Calculated properties

r2SCAN predicts that tetragonal OsRbCsCl<sub>4</sub>Br<sub>2</sub> in I-4m2, #119 has a magnetization M of 0.22 Bohr magnetons per atom.
PBEsol gives monoclinic CuFeCo<sub>10</sub> in Cm, #8 a magnetization M of 1.50 Bohr magnetons per atom.
HSE06 predicts that cubic UAl<sub>2</sub> (uranium dialuminide) in Fd-3m, #227 (uniaxial strain ε = +3% along [001]) has a magnetization M of 1.08 Bohr magnetons per atom.
r2SCAN predicts that tetragonal AlPt<sub>2</sub>Cr in P4/mmm, #123 (using the CrPt<sub>2</sub>Ga cell parameters) has a magnetization M of 0.00 Bohr magnetons per atom.
r2SCAN+rVV10 gives monoclinic SiMnSe<sub>4</sub> in C2/m, #12 (using the TiMnSe<sub>4</sub> cell parameters) a magnetization M of 0.49 Bohr magnetons per atom.
r2SCAN gives tetragonal Ni<sub>9</sub>Co<sub>2</sub>Mn in P4/mmm, #123 a magnetization M of 1.18 Bohr magnetons per atom.
r2SCAN predicts that thortveitite-type manganese(II) pyroarsenate (AFM, alternating (100) planes) has a magnetization M of 0.00 Bohr magnetons per atom.
HSE06 predicts that Fe2Co2Sn in R-3m has a magnetization M of 1.88 Bohr magnetons per atom.
PBEsol predicts that tetragonal NiPt<sub>2</sub>Fe in P4/mmm, #123 ([110]–[001] shear strain: +4.5%) has a magnetization M of 1.17 Bohr magnetons per atom.
PBEsol gives orthorhombic NiPdCo<sub>6</sub> in Pmm2, #25 a magnetization M of 1.35 Bohr magnetons per atom.
r2SCAN gives monoclinic Au<sub>3</sub>Co<sub>3</sub>Fe in Cm, #8 a magnetization M of 1.24 Bohr magnetons per atom.
rMGGAC predicts that La2CrCu3P4 in P-4m2 (on the lattice of La2CrIr3P4) has a magnetization M of 0.47 Bohr magnetons per atom.
r2SCAN+rVV10 gives orthorhombic Au<sub>2</sub>NiCo<sub>3</sub>Mn<sub>2</sub>N in Fmm2, #42 ((001)-plane biaxial strain: -2.25%, cell clamped out of plane) a magnetization M of 1.38 Bohr magnetons per atom.
HSE06 gives monoclinic HfVS<sub>2</sub>Se<sub>2</sub> in C2/m, #12 a magnetization M of 0.19 Bohr magnetons per atom.
PBEsol gives cubic NiFe<sub>7</sub> in Fm-3m, #225 (remark: not the ground state; doubtful: a reported test of magnetic order or of stability may not show what is said of it) a magnetization M of 0.77 Bohr magnetons per atom.
HSE06 predicts that tetragonal MnLaSb<sub>2</sub> in P4/nmm, #129 has a magnetization M of 0.03 Bohr magnetons per atom.
HSE06 predicts that monoclinic VO<sub>2</sub> (vanadium dioxide) in C2/m, #12 has a magnetization M of 0.33 Bohr magnetons per atom.
r2SCAN gives rhombohedral MnCaF<sub>6</sub> in R-3, #148 a magnetization M of 0.38 Bohr magnetons per atom.
LDA gives Co7Ga3 in C2/m a magnetization M of 0.69 Bohr magnetons per atom.
M06-SX gives cubic FeNaCs<sub>2</sub>Br<sub>6</sub> in Fm-3m, #225 (remark: not the ground state) a magnetization M of 0.50 Bohr magnetons per atom.
In experiments on Fe0.25Co0.25Ni0.25Pt0.25 (alloy, Fm-3m), the saturation moment per atom is 1.464 μB (magnetization isotherm at 50 K). vdW-DF predicts that orthorhombic NiPtCoFe in Pmmm, #47 has a magnetization M of 1.38 Bohr magnetons per atom.
r2SCAN gives rhombohedral NiBa<sub>3</sub>O<sub>4</sub> in R-3c, #167 (under biaxial strain of +0.5% in the (0001) plane) a magnetization M of 0.25 Bohr magnetons per atom.
HSE06 gives monoclinic NiMg<sub>4</sub>O<sub>5</sub> in C2/m, #12 (spin-parallel state) a magnetization M of 0.20 Bohr magnetons per atom.
revTPSS gives V2MoO6 in P-31m a magnetization M of 0.44 Bohr magnetons per atom.